{"compound": "orthorhombic Al2SSe2", "space_group": "Immm", "method": "HSE06 hybrid DFT", "calculated smallest direct gap [eV]": 1.821}
{"compound": "ZrCo5", "space_group": "F-43m", "system": "-3.6% uniaxial strain along [111]", "method": "DFT-LDA", "volume [Å³ per atom]": 12}
{"compound": "VCoSi", "space_group": "Pnma", "system": "+3.6% shear strain between [100] and [010]", "method": "SevenNet-l3i5 (machine-learned potential)", "energy relative to the unstrained cell [meV/atom]": 4.994, "shear stress [GPa]": 3.680}
{"compound": "monoclinic Al4Mg4Cr3", "space_group": "Cm", "method": "PET-OMat-S (machine-learned potential)", "bulk modulus [GPa]": 65}
{"compound": "monoclinic ordered Ge1.5Si1.5C", "space_group": "Pm", "system": "(001) in-plane biaxial strain of +1.5%", "method": "r²SCAN+rVV10", "density of states within about 0.2 eV of the Fermi level [states/eV per atom]": 0.129}
{"compound": "L12 Fe3Al", "space_group": "Pm-3m", "method": "DFT (PBEsol)", "formation energy [eV per atom]": -0.2, "expt.": "Fe3Al (Fm-3m): formation enthalpy -78 kJ/mol (assessed experimental data)"}
{"compound": "tetragonal N", "space_group": "P42/mnm", "method": "vdW-DF-C09", "calculated smallest direct gap [eV]": 6.386, "expt.": "N2 (Pa-3): optical gap 8.5 eV (film, 6 K, VUV absorption)"}
{"compound": "KBa2O6I", "space_group": "R-3", "method": "DFT (PBEsol)", "electron effective mass [electron masses]": 0.62}
{"compound": "monoclinic SnHgAg2STe3", "space_group": "Cm", "system": "(010) in-plane biaxial strain of +1.6%", "method": "OFR2", "energy relative to the unstrained cell [meV/atom]": 2.818, "mean in-plane stress, positive in tension [GPa]": 0.989}
{"compound": "cubic Ag3PO4", "system": "+1.6% strain applied along the [001] axis", "method": "DFT (PBEsol)", "volume [Å³ per atom]": 13, "expt.": "unstrained Ag3PO4 (P-43n): volume 13.68 Å³/atom (diffraction)"}
{"compound": "monoclinic GaCa2Se4", "space_group": "P21/c", "method": "PET-OMat-S (machine-learned potential)", "volume [Å³ per atom]": 27}
{"compound": "monoclinic Pt2SnS3Se3", "space_group": "Cm", "method": "HSE06 hybrid DFT", "calculated band gap [eV]": 0.7}